formula	symmetry	case	theory	remark	result	observed
rhombohedral Pb₂SeTe	R3m	-	DFT-r2SCAN	-	computed max. energy gap near E_F 1.180 eV; computed HOMO-LUMO gap 1.180 eV	PbSe0.5Te0.5 (alloy, Fm-3m): band gap 0.3 eV (300 K, optical gap)
monoclinic Mo₂S₅SeTi	Cm	-	rVV10	-	enthalpy of formation -0.98 eV atom⁻¹	-
Ca2NiAuN	P4/mmm	neutral Ca vacancy, 30-atom cell, from the pure elements	PET-OMat-S (machine-learned potential)	-	formation energy E_f 2.56 eV	-
MgHfPtZn	F-43m	neutral Hf-on-Mg antisite, 32-atom cell	DFT-PBEsol	-	DOS within ~0.4 eV of E_F 0.370 states/eV per atom	-
tetragonal CuGa₂LaZn	I4̄m2	neutral vacancy on the Ga sublattice (VGa), 25-atom supercell	DFT-HSE06	-	DOS within ~0.4 eV of E_F 0.422 states/eV per atom	-
CsMo₃Te₃	-	(101̄0)-oriented film, thickness ~9 Å, Na replacing the outermost Cs atoms	DFT-r2SCAN	doubtful	electron work function 3.93 eV	-
PtS₄Se₂Ta₂	-	Br substituting for Se (BrSe) in a sheet, 1 of 10 replaced	DFT-PBEsol	-	substitution energy 0.05 eV	-
trigonal Ca₂N₂Sr(112̄0) slab	P3̄m1	film thickness 11.8 Å	DFT-HSE06	-	average distance from each atom to its closest neighbor 2.374 angstrom; separation of the film's two opposite outermost atomic planes 10.05 angstrom; closest atom–atom distance 2.256 angstrom	-
BaInTaO5	-	(110) film, about 11 Å thick (on the ordered crystal's own axes), with Pb for the outermost Ba	DFT-PBEsol	-	computed minimum direct energy gap 2.781 eV	-
Cr2AlInSe6	Cm	-	HSE12s	-	maximum spin magnetic moment on a single atom 3.265 Bohr magnetons	-
tetragonal CoMo₄Ta₅	P4/mmm	-	EAM (force field)	-	modulus of rigidity (Hill average) 78.42 GPa; modulus of elasticity (Hill average) 208.6 GPa; C11 286.3 GPa; C12 166.9 GPa; C13 163.4 GPa; C33 282.8 GPa	-
TaNbC	P3m1	neutral Ta-on-Nb antisite, 27-atom cell	optPBE-vdW	-	DOS within ~0.4 eV of E_F 0.352 states/eV per atom	-
trigonal Al₃AsPSb	P3m1	Si substituting for As (SiAs) (site 1 of 2), 1 of 8 replaced	DFT-r2SCAN	-	substitution energy 1.90 eV	-
trigonal Ge₃TiVZr₃	P3̄1m	Sb substituting for Ge (Sb_Ge), 1 of 12 replaced	MS-PBEl	-	DOS within ~0.4 eV of E_F 0.570 states/eV per atom	-
orthorhombic AlIr₂Mo₁₂Pt	Pmm2	neutral interstitial H atom (Hᵢ), supercell size: 32 atoms, reference: pure elements	DFT-HSE06	doubtful: it includes the strain energy of another functional's geometry	formation energy E_f 0.25 eV	-
hexagonal GaPtSc	P6̄m2	neutral interstitial B atom (Bᵢ), 36-atom supercell	DFT-r2SCAN	doubtful: the cells may differ in a second way, such as a distortion that only some of them made, so their differences needn't come from the stated change	DOS within ~0.4 eV of E_F 0.456 states/eV per atom	-
orthorhombic Ni₂Si₂Y₃	Immm	-	r²SCAN+rVV10	-	computed bandgap 0.00 eV	-
monoclinic HgSe₂Zn(0 1 0) slab	Cm	film thickness 10.3 Å	SG4	doubtful: it includes the strain energy of another functional's geometry	γ_surf 0.23 J m-2	-
Mg6In2N	Fm-3m	-	DFT-r2SCAN	-	enthalpy of formation -0.30 eV atom⁻¹	-
tetragonal As₄Ca₂Cu₃Mg	P4̄m2	-	DFT-r2SCAN	-	DOS within ~0.4 eV of E_F 0.125 states/eV per atom	-
monoclinic As₃Ga₃InSb	Pm	neutral vacancy on the As sublattice (VAs) (next to 3 Ga and 1 In), supercell size: 32 atoms, reference: pure elements	rVV10	doubtful: it includes the strain energy of another functional's geometry	formation energy E_f 1.95 eV	-
AlGaN₂	-	(010)-oriented film, approximately 8 Å thick	DFT (LDA)	-	EA 3.52 eV	-
Y3RhGa3Sn2	P-62m	(10-10) surface, 6.2 Å film	DFT-HSE06	-	computed bandgap 0.00 eV	-
CsRb2Au3SbAs	Cm	-	DFT-HSE06	-	computed bandgap 1.64 eV	-